According to r²SCAN-L, CuAlTe2 (copper aluminum ditelluride) (#122) has a calculated smallest direct gap of 1.49 eV. In the lab, CuAlTe2 (I-42d) shows a band gap of 2.06 eV. According to revPBE+D3, wurtzite magnesium telluride (#186) has a calculated smallest direct gap of 2.79 eV. In the lab, it shows a band gap of 3.49 eV (β, wurtzite, direct). According to G0W0@PBE, InPS4 (#82) (based on the r2SCAN crystal structure) has a calculated smallest direct gap of 3.87 eV. As measured, it has a band gap of 3.44 eV. According to LAK, NaGe3P3 (#26) has a calculated smallest direct gap of 1.89 eV.